Simulation summary

MnFeTi$_2$O$_6$ (R3, No. 146) by r2SCAN meta-GGA => maximum spin magnetic moment on a single atom 3.996 Bohr magnetons
MnCl$_2$ (P-3m1, No. 164), with the lattice vectors of TiCl$_2$ by r2SCAN+rVV10 => maximum spin magnetic moment on a single atom 4.372 Bohr magnetons
TiVO4 (P21/m) by PBE+U => maximum spin magnetic moment on a single atom 1.005 Bohr magnetons
CoNiF$_4$ (Cmmm, No. 65) by LDA (VWN)+U => maximum spin magnetic moment on a single atom 2.736 Bohr magnetons
BaMnSb2 (I4/mmm), +3% biaxial strain in the (001) plane, other dimensions held by DFT (PBEsol) => maximum spin magnetic moment on a single atom 3.719 Bohr magnetons, ΔE vs. the undeformed cell 16.28 meV atom⁻¹, average in-plane stress (tensile positive) 2.866 GPa [experimental value: BaMnSb2 (I4/mmm): ordered moment = 3.95 μB (for Mn, at 4 K, by neutron diffraction, on a single crystal)]
Ba$_2$CuCr$_2$P$_4$ (Ibam, No. 72) by DFT (PBE) => maximum spin magnetic moment on a single atom 0.000 Bohr magnetons
NiCO$_3$ (R-3c, No. 167), (0001) biaxial strain, ε$_∥$ = +1%, ε$_⊥$ = 0 by WC => maximum spin magnetic moment on a single atom 1.552 Bohr magnetons [experimental value: NiCO3 (R-3c): ordered moment = 1.9 μB (for Ni, at 4.5 K, by neutron diffraction, on a powder)]
MnAl$_2$Te$_4$ (Fmm2, No. 42) by DFT (PBEsol) => maximum spin magnetic moment on a single atom 3.991 Bohr magnetons
Sr$_6$VMn$_3$O$_{14}$ (Amm2, No. 38) by PBE+U => maximum spin magnetic moment on a single atom 3.470 Bohr magnetons
12R-Cs$_2$NaCrF$_6$ by PBE+U => maximum spin magnetic moment on a single atom 2.910 Bohr magnetons
CoCl$_2$ (C2/m, No. 12) by HSEsol => maximum spin magnetic moment on a single atom 2.679 Bohr magnetons [experimental value: CoCl2 (rhombohedral, R-3m): ordered moment = 3.1 μB (for Co, neutron diffraction)]
Pb$_2$NiWO$_6$ (I4/m, No. 87) by r2SCAN meta-GGA => maximum spin magnetic moment on a single atom 1.698 Bohr magnetons
MnZnSb$_2$O$_7$ (C2, No. 5), +0.8% axial strain in the [010] direction by r2SCAN meta-GGA => maximum spin magnetic moment on a single atom 4.539 Bohr magnetons, ΔE vs. the undeformed cell 0.049 meV atom⁻¹, uniaxial stress (tension positive) 0.284 GPa
Ag2CoCrF7 (Imma) by r2SCAN meta-GGA => maximum spin magnetic moment on a single atom 2.900 Bohr magnetons
MoCo2Ni (Pmm2) by DFT (PBE) (remark: doubtful) => maximum spin magnetic moment on a single atom 1.364 Bohr magnetons
VCuCl2F (C2/m) by DFT (PBEsol) (remark: doubtful: it relaxed to a cell whose proportions differ from the given one's by over 8%) => maximum spin magnetic moment on a single atom 2.338 Bohr magnetons